| Formula | Symmetry | Case | Theory | Remark | Mean atomic volume [Å^3/atom] | lab value |
|---|---|---|---|---|---|---|
| ordered Rb0.5K1.5Se | P-4m2, no. 115 | - | PBEsol | - | 38 | - |
| ordered Ga0.25Al0.75P0.75Sb0.25 | R3m, no. 160 | - | r2SCAN | - | 22 | - |
| HfTiMoNi | P4mm, no. 99 | - | r2SCAN | - | 16 | - |
| TiAuIn2 | P4/mmm, no. 123 | - | SOGGA11 | - | 20 | - |
| V3PdN | Pm-3m | - | HSE06 | - | 12 | - |
| PdAg4Sn | C2/m | - | AM05 | - | 17 | - |
| ordered Hf0.5Zr0.5ScGa2Sb2 | I4mm, no. 107 | - | r2SCAN | - | 22 | - |
| BaLuCuSe3 | Cmcm, no. 63 | - | PBEsol | - | 24 | - |
| Na2CaSnSTe3 | Cm, no. 8 | (100) plane strained biaxially by +3% | PBEsol | - | 37 | - |
| LaScNi2Sn2 | P-3m1, no. 164 | external pressure of 1 GPa | OFR2 | - | 20 | - |
| CrSn4 | Im-3m, no. 229 | - | PBEsol | - | 24 | - |
| VSn | P6/mmm | - | PBEsol | - | 19 | - |
| cubic tantalum carbide | - | (110) plane strained biaxially by -1% | r2SCAN | - | 11 | unstrained TaC (Fm-3m): volume 11.04 Å³/atom (diffraction) |
| Ti4NbCo | P4/mmm, no. 123 | - | MACE-MPA-0 (machine-learned potential) | doubtful: it relaxed to a cell whose proportions differ from the given one's by over 8% | 16 | - |
| NbTiGe2 | P2/m, no. 10 | - | HSE06 | - | 16 | - |
| molybdenum diarsenide (MoAs2) | C2/m, no. 12 | (001) plane strained biaxially by -0.8% | r2SCAN | - | 17 | unstrained MoAs2 (C2): volume 16.77 Å³/atom (diffraction) |